First-principles data

* Mo2NbTa3 (P4/mmm): TM theoretical band gap 0.00 eV
* Sr2CaBr6 (C2/m), +1.5% uniaxial strain along [001]: rMGGAC theoretical band gap 5.65 eV
* Al2Cu2PtRh (Fmm2): HSEsol+SOC theoretical band gap 0.00 eV
* CdMg5Te6 (P3m1): HSE12s theoretical band gap 2.59 eV
* BaK2MnO8V2 (P-3m1), -2% (11-20) biaxial strain: EV93 theoretical band gap 1.65 eV
* Pb2Cd2S3Te (Amm2): DFT (PBEsol) theoretical band gap 0.78 eV
* Al2PoTe2 (Imm2): r2SCAN meta-GGA theoretical band gap 0.92 eV
* PbSn4 (P-3m1), lattice parameters set to In4Pb values: HSE06 hybrid DFT theoretical band gap 0.00 eV
* Nb10Si6C (P-31m): vdW-DF3-opt1 theoretical band gap 0.00 eV
* delafossite CuAlO2 (R-3m), +2% uniaxial strain along [0001], other dimensions held: r2SCAN0 theoretical band gap 4.26 eV
* C2H4Sb4 (Cc), pressurized to 4.5 GPa: optB88-vdW theoretical band gap 0.00 eV
* InAlSe2 (I-42d): PBEsol0 theoretical band gap 2.56 eV
* In5C3N (P63mc): HSE06 hybrid DFT theoretical band gap 0.00 eV
* C2N2S (Pbca): r2SCAN+D3(BJ) theoretical band gap 3.95 eV
* MnSiSr (P4/nmm): DFT (PBEsol) theoretical band gap 0.00 eV
* CdPb3S3Se (R3m): TASK theoretical band gap 1.59 eV
* KNbS3 (Pm-3m): DFT-LDA theoretical band gap 0.00 eV
* La2MnRu3As4 (P-4m2), on the lattice of La2MnCo3As4: DFT (PBEsol) theoretical band gap 0.00 eV
* PdPtGe2S6 (Cm): HSE06 hybrid DFT theoretical band gap 2.18 eV
* Fe6PdPt (Fm-3m): WC theoretical band gap 0.00 eV
* elemental fluorine (F) (P2_1/c): GW (G₀W₀@HSE06) theoretical band gap 11.21 eV
* HfMn2V6 (C2/m): rMS-RPBEl theoretical band gap 0.00 eV
* magnesium antimonate (MgSb2O6) (P-31m): HSE12 theoretical band gap 4.78 eV; vs measured: MgSb2O6 (P42/mnm): optical gap = 4.05 eV (the middle of three measurements from 3.86 to 4.3 eV, at an unstated temperature)
* YO2 (I41/amd): r2SCAN meta-GGA theoretical band gap 0.00 eV